Calculated properties

BaMgPb11 in C2/m was studied in r2SCAN+rVV10, where its volume per atom equals 32 Å³ per atom.
Y7WMo8F48 in R-3 was studied in r2SCAN+U, where its volume per atom equals 17 Å³ per atom.
RuCu2Zn5 in I4/mmm was studied in r2SCAN meta-GGA, where its volume per atom equals 13 Å³ per atom.
Within r2SCAN meta-GGA, orthorhombic strontium plumbate in Pnma is found to have a volume per atom of 15 Å³ per atom. When SrPbO3 (Pnma) is measured, the volume is 14.54 Å³/atom (diffraction).
Within r2SCAN meta-GGA, Zn2PN3 in Cmc21 is found to have a volume per atom of 10 Å³ per atom.
Within r2SCAN meta-GGA, BaAgP in P63/mmc is found to have a volume per atom of 26 Å³ per atom. In experiments on BaAgP (P63/mmc), the volume is 25.76 Å³/atom (diffraction).
Be16SnSi15As32 in I-4 was studied in r2SCANh, where its volume per atom equals 19 Å³ per atom.
Mg17GaAl11H in P1 (spin-unpolarized) was studied in r2SCAN meta-GGA, where its volume per atom equals 19 Å³ per atom.
B2 ScAg in Pm-3m was studied in DFT (PBEsol), where its volume per atom equals 19 Å³ per atom. When it is measured, the volume is 19.86 Å³/atom (diffraction).
Within r2SCAN+rVV10, TlMo3Te3 in P63/m is found to have a volume per atom of 26 Å³ per atom. When it is measured, the volume is 25.20 Å³/atom (diffraction).
Sr8Bi11TaO38 in P2 was studied in r2SCANh, where its volume per atom equals 16 Å³ per atom.
NiVO4 in C2/m was studied in r2SCANh, where its volume per atom equals 11 Å³ per atom.
Within r2SCAN meta-GGA, Zr30Nb6C36N in Cm (spin-unpolarized) is found to have a volume per atom of 13 Å³ per atom.
Mg18Hg17GeS36 in C2 was studied in r2SCANh, where its volume per atom equals 24 Å³ per atom.
AlSiS in R-3m was studied in r2SCAN+D4, where its volume per atom equals 21 Å³ per atom.
Sr3Si2As4 in C2/c was studied in r2SCAN meta-GGA, where its volume per atom equals 27 Å³ per atom. Experimentally, Sr3Si2As4 (C2/c) has a volume of 26.78 Å³/atom (diffraction).